Calculated properties

| compound | space group | case | functional | remark | result | observed |
|---|---|---|---|---|---|---|
| TaZn3 | Pm-3m | - | DFT-PBEsol | - | phonon-limited resistivity at 300 K 10.8 μΩ cm | - |
| ordered Zr0.5Ti0.5Te2 | #12 | 2 GPa | r2SCAN+D3(BJ) | - | longest distance from Ti to its first shell of neighbours 2.775 Å; change in volume -5.672 % | - |
| BaZnGe | #194 | (0001) plane strained biaxially by +2.4% | rMGGAC | - | density of states within about 0.2 eV of the Fermi level 0.104 states/eV per atom | - |
| ordered Sn0.25Si0.75 | #164 | uniaxial strain ∥ [0001]: +4.5%, transverse dimensions constant | WC | - | calculated band gap 0.00 eV | - |
| Mn4Ru2Al3Ga3 | I4/mmm | - | hybrid DFT (HSE06) | doubtful: it relaxed to a cell whose proportions differ from the given one's by over 8% | volume 14.6 Å³/atom | - |
| Ga2AlB2Sb5 | #160 | - | PET-OMat-S (machine-learned potential) | without LO-TO splitting | top optical phonon 553 cm-1 | - |
| RbCsO | F-43m | - | DFT-PBEsol | - | refractive index at 193 nm 1.578; extinction coefficient at 193 nm 1.097; long-wavelength refractive index (mean over directions) 2.014; birefringence (extraordinary less ordinary index) 0.000 | - |
| Na2InBiI6 | #146 | - | DFT (r2SCAN) | without LO-TO splitting | top optical phonon 136 cm-1 | - |
| HBr phase III | #36 | 1.5 GPa | vdW-DF-cx | - | calculated smallest direct gap 4.884 eV | - |
| InS | #12 | - | r2SCAN+D3(BJ) | - | highest zone-centre vibration of the computed cell 311.3 cm⁻¹ | - |
| KZn2BS3Cl2 | R32 | - | DFT-PBEsol | - | mean electron mass 2.18 m_e | - |
| La2NiZn | Amm2 | +3% biaxial strain in the (001) plane, other dimensions held | PET-OMat-S (machine-learned potential) | - | lowest optical phonon at the zone centre (negative if imaginary) 46.55 cm⁻¹ | - |
| LiF2H | #194 | - | hybrid DFT (HSE06) | - | calculated smallest direct gap 10.68 eV | - |
| LiSbSe2 | #166 | - | DFT-PBEsol | - | lowest optical phonon at the zone centre (negative if imaginary) 62.57 cm⁻¹ | - |
| ordered Ga0.5Al0.5P | #166 | - | PET-OMAD-S (machine-learned potential) | without LO-TO splitting | top optical phonon 449 cm-1 | - |
| Al2Se3 | Cc | -2% biaxial strain in the (001) plane | PBEsol+D3(BJ) | - | volume 22.6 Å³/atom | unstrained Al2Se3 (Cc): volume 24.63 Å³/atom (diffraction) |
| NaRbTe | #189 | - | DFT (LDA) | doubtful: it includes the strain energy of another functional's geometry | energy of formation -0.86 eV/atom | - |
| ScGa2AlN4 | I-4 | - | hybrid DFT (HSE06) | - | mean electron mass 0.38 m_e | - |
| Cd5HgS5Se | #156 | - | GLLB-SC | - | calculated band gap 1.02 eV | - |
| ordered Cs1.5K0.5Mo0.5W0.5O4 | #156 | - | mTASK | - | calculated smallest direct gap 6.116 eV | - |
| ordered SrMnSn0.25Ge0.75 | #107 | - | DFT (r2SCAN) | not the ground state; doubtful | elastic Debye temperature 283.7 K | - |
| Ca4GaSn | #123 | - | DFT (r2SCAN) | doubtful | phonon-limited resistivity at 300 K 91.1 μΩ cm | - |
| HfSn3S3Se5 | #156 | - | rVV10 | - | calculated smallest direct gap 0.744 eV | - |
| Mo5RuRhAl | #25 | - | PET-OMat-S (machine-learned potential) | - | energy of formation -0.14 eV/atom | - |